DFT results

GGA-PBE run on cubic Laves phase TmIr2 finished: volume per atom = 17.8 Å3/atom [observed: volume = 17.42 Å³/atom (diffraction)]
r2SCAN meta-GGA run on tetragonal MnOs2B2 (P4/mbm) finished: volume per atom = 10.6 Å3/atom
r2SCAN0 run on monoclinic CsB2F7 (P2_1/m) finished: volume per atom = 17.2 Å3/atom
r2SCAN+rVV10 run on cubic Cs2TlFeCl6 (Fm-3m) finished: volume per atom = 30.6 Å3/atom
r2SCAN+U run on rhombohedral Al3CrO6 (R-3) finished: shear elastic modulus = 151.7 GPa, Young modulus = 379 GPa
HSE06 hybrid DFT run on rhombohedral Ca2YTaO6 (R-3) finished: calculated E_gap = 5.66 eV
r2SCAN+rVV10 run on monoclinic Ti5Se3S7 (Cm) finished: volume per atom = 20.2 Å3/atom
r2SCAN+rVV10 with independent particles and HSE06's gap, at long wavelengths run on tetragonal Hg2BrCl (I4mm), gap: HSE06, wavelength: 589, thickness: 500 finished: independent-particle refractive index in the long-wavelength limit = 2.31, IPA birefringence Δn(0) in the static limit = 0.578
r2SCAN meta-GGA run on tetragonal LuPd2Si2 (I4/mmm) finished: enthalpy of formation = -0.91 eV per atom
HSE06 hybrid DFT run on monoclinic KLiS2O7 (C2) finished: calculated E_gap = 7.53 eV
GGA-PBE run on monoclinic Gd4TiO4Se4 (C2/m) finished: net spin moment = 0.00 μB/atom
GGA-PBE run on CeScCSe (P63mc) finished: enthalpy of formation = -1.03 eV per atom
r2SCAN+U run on Co2O(PO4) (Imma) finished: enthalpy of formation = -1.81 eV per atom
PBEsol+DMFT at 600 K, paramagnetic run on tetragonal La2Mn2SiO7 (P-42_1m), double counting: following, kelvin: 600 finished: paramagnetic DFT+DMFT gap = 2.8 eV, largest persistent on-site moment along one axis in the paramagnetic DMFT solution = 4.7 μ_B, max. local √⟨m_z²⟩ (DMFT) = 4.74 μ_B
rev-vdW-DF2 run on Au4I3Cl (Cmm2) finished: density = 8.13 g/cc, decomposition energy ΔEd (compound minus competing phases) = 22 meV atom⁻¹
r2SCAN+rVV10 run on orthorhombic NbO2I (Pnma) finished: enthalpy of formation = -2.23 eV per atom